Simulation summary

Q: What does r2SCAN+SOC give for rhombohedral TaCu$_3$Se$_3$Te (R3m)?
A: The calculated minimum direct band gap is 2.053 eV.

Q: What does HSE give for Cs3K2AgSb2 (R-3m) (-4.5% biaxial strain in the (0001) plane, other dimensions held) (remark: without LO-TO splitting)?
A: The highest Γ-point phonon frequency is 176 1/cm.

Q: What does r²SCAN give for monoclinic Ga$_4$Se$_5$S (Cm)?
A: The largest normal-mode wavenumber at the simulation cell's Brillouin-zone center is 347.2 1/cm and the ΔH$_{mix}$ relative to Ga$_2$S$_3$ (Cm) and Ga$_2$Se$_3$ (Cm) is 5.032 meV atom⁻¹.

Task: estimate the r²SCAN result for Cs2ZrF6 (P-3m1) (remark: without LO-TO splitting).
Answer: highest Γ-point phonon frequency 569 1/cm

Q: What does r²SCAN give for TiNbGe (I4/mmm) (on the lattice of TiVGe) (remark: without LO-TO splitting)?
A: The highest Γ-point phonon frequency is 363 1/cm.

As measured, ZrSi2 (Cmcm) at ambient pressure has a volume of 16.79 Å³/atom (diffraction).
Q: What does DFT-LDA give for C49 ZrSi$_2$ (under 12 GPa pressure)?
A: The cell volume per atom is 15 Å³ per atom.

Q: What does SevenNet-0 (machine-learned potential) give for TiO$_2$-II (+1.2% [010] uniaxial strain)?
A: The strain energy is 0.720 meV atom⁻¹ and the uniaxial stress σ (positive in tension) is 1.841 GPa.

Q: What does PBEsol+DMFT give for Ti2Mo2C3 (C2/m)?
A: The highest long-lived on-site d-electron moment in the paramagnetic (PM) phase is 0.057 μ_B, the largest unscreened (instantaneous) d-shell local moment is 1.736 μ_B and the QP mass enhancement is 1.093.

Q: What does GGA-PBEsol give for tetragonal AgPdEr$_2$ (P4/mmm)?
A: The ρ$_{calc}$ is 10.53 g/cc, the avg. NN distance r$_{NN}$ is 3.016 angstrom, the unit-cell edge length a is 3.507 angstrom, the unit-cell edge length c is 7.037 angstrom and the average nearest-neighbor distance at the 14-coordinate Er site is 3.242 angstrom.

Task: estimate the r²SCAN result for orthorhombic V$_3$C$_2$N (Immm) ((001)-plane biaxial strain: +1.5%, cell clamped out of plane).
Answer: lowest zone-centre optic mode frequency (negative when imaginary) -106.4 1/cm

Q: What does HSE give for triclinic CdZn$_3$Sb$_8$ (P1)?
A: The cell volume per atom is 33 Å³ per atom.

Task: estimate the PET-OMAD-S (machine-learned potential) result for tetragonal Hf$_2$N$_2$O (I4/mmm).
Answer: C44 20.19 GPa, Voigt-Reuss-Hill Poisson ratio ν$_{VRH}$ 0.386, speed of sound (longitudinal, polycrystalline) 5.313 km s⁻¹, aggregate shear-wave velocity V$_S$ 2.292 km s⁻¹ and θ$_D$ from elastic constants 299.8 K

Q: What does r2SCAN+SOC give for orthorhombic Zr$_3$Al (Pmm2)?
A: The electronic density of states near the Fermi level (within about 0.2 eV) is 0.956 states/eV per atom and the ⟨v$_F$⟩ is 2.492 10⁵ m/s.

Task: estimate the HSE result for orthorhombic In$_2$ScN$_3$ (Cmc2$_1$) (using the ScGa$_2$N$_3$ cell parameters).
Answer: calculated energy band gap 2.4 eV

Task: estimate the r²SCAN result for tetragonal Pd$_4$Ag$_4$Ge (I4/mmm).
Answer: lowest zone-centre optic mode frequency (negative when imaginary) 79.39 1/cm

Task: estimate the HSE result for CdTi$_2$C MAX phase.
Answer: calculated energy band gap 0.0 eV

Q: What does r²SCAN give for SnPb₃STeSe₂ (Pmm2, No. 25)?
A: The unit-cell edge length a is 4.363 angstrom, the b-axis lattice constant is 8.717 angstrom, the unit-cell edge length c is 6.325 angstrom, the ρ$_{calc}$ is 7.304 g/cc, the avg. NN distance r$_{NN}$ is 2.927 angstrom and the shortest bond length from Se to its first coordination sphere is 2.995 angstrom.

Task: estimate the B1WC result for RbNaMg2Bi2 (P4mm).
Answer: calculated minimum direct band gap 0.873 eV

In the lab, KN3 (I4/mcm) shows a density of 2.038 g/cm³.
Task: estimate the HSE result for rhombohedral KN$_3$ (R$\bar{3}$m).
Answer: ρ$_{calc}$ 1.612 g/cc, avg. NN distance r$_{NN}$ 1.600 angstrom, unit-cell edge length a 4.221 angstrom, unit-cell edge length c 16.24 angstrom and average nearest-neighbor distance at the 6-coordinate K site 2.879 angstrom

Q: What does PET-OMat-S+D3(BJ) (machine-learned potential) give for monoclinic Y$_2$H$_2$SeS$_3$ (Pm) (+0.75% [010] uniaxial strain)?
A: The strain energy is 0.269 meV atom⁻¹ and the uniaxial stress σ (positive in tension) is 0.532 GPa.

Q: What does r²SCAN give for rhombohedral ZnCuSr$_2$ (R3m) (+1.2% [11$\bar{2}$0] uniaxial strain)?
A: The cell volume per atom is 33 Å³ per atom.

Task: estimate the HSE result for rhombohedral Sn$_2$Mg$_3$Se$_5$ (R$\bar{3}$m).
Answer: calculated minimum direct band gap 1.181 eV and hole conductivity effective mass (directional harmonic mean) 0.307 mₑ

Q: What does r²SCAN give for monoclinic CuMgAgSe$_2$ (P2/c)?
A: The cell volume per atom is 22 Å³ per atom.

Task: estimate the PBEsol+D3(BJ) result for monoclinic Sn$_2$Mg$_2$P$_3$As (C2) (+0.75% biaxial strain parallel to (001)).
Answer: calculated energy band gap 1.2 eV